Q: What does DFT-PBE give for a neutral As vacancy in wurtzite AlAs (space group P63mc) (36-atom cell, As-rich) (remark: doubtful: it includes the strain energy of another functional's geometry)?
A: The formation energy is 3.6 eV.

Task: estimate the PET-MAD-S 1.6 (machine-learned potential) result for β-Si3N4 (space group P63/m).
Answer: formation energy -1.3 eV per atom
As measured, Si3N4 (P63/m) has a formation enthalpy of -828 kJ/mol (powder, 298.15 K, fluorine combustion calorimetry).

Task: estimate the rigid-ion Morse (force field) result for ZnMg₂SiO₅ (space group Cmme, #67).
Answer: elastic Debye temperature 655.4 K

Task: estimate the DFT-PBEsol result for the (112̄0) face of GaInSbAs (space group R3m, #160) (8.6 Å thick film).
Answer: surface energy 0.5 J/m²

Task: estimate the DFT-PBE result for the (010) face of NiCoGeSi (space group Pmc2₁, #26) (5.8 Å thick film) (remark: doubtful: it includes the strain energy of another functional's geometry).
Answer: surface energy 2.0 J/m²

Q: What does DFT-PBEsol give for orthorhombic PtGe?
A: The density of states within about 0.4 eV of the Fermi level is 0.273 states/eV per atom.

Q: What does DFT-PBEsol give for Zn on the In site (site 1 of 3) in In₇PAs₆ (space group R3, #146) (substitution level 1/14)?
A: The theoretical gap between filled and empty levels is 0.000 eV.

Q: What does DFT-PBE give for B2 TiRu (space group Pm-3m)?
A: The density of states within about 0.2 eV of the Fermi level is 0.265 states/eV per atom.

Q: What does DFT-PBE give for the (110) face of SnCuMg (space group F4̄3m, #216) (4.4 Å thick film)?
A: The mean distance to the nearest neighbour is 2.633 Å, the distance between the film's outermost nuclei is 2.203 Å and the shortest distance between two atoms is 2.618 Å.

Task: estimate the r²SCAN+SOC result for P on the Ge site (next to 1 Pb and 3 Si) in PbSiGe₂ (space group R3m, #160) (substitution level 1/14) (remark: doubtful: it includes the strain energy of another functional's geometry).
Answer: substitution energy 0.7 eV

Q: What does DFT-PBE give for the (010) face of VHfO₄ (space group Cmmm, #65) (13.3 Å thick film) (remark: doubtful)?
A: The magnetic moment is 0.1 μB per atom.

Task: estimate the PET-OMat-S (machine-learned potential) result for the (112̄0) face of NbZrN₂ (space group P6̄m2, #187) (6.1 Å thick film).
Answer: surface energy 2.1 J/m²